{"compound": "Au2O3", "space_group": "Immm, orthorhombic", "system": "no spin", "method": "r2SCAN", "formation enthalpy [eV per atom]": -0.07, "experiment": "Au2O3 (Fdd2): formation enthalpy = -0.027 eV per atom (by differential scanning calorimetry)"}
{"compound": "TcClF3", "space_group": "Imm2, orthorhombic", "method": "r²SCAN+rVV10", "formation enthalpy [eV per atom]": -2.01}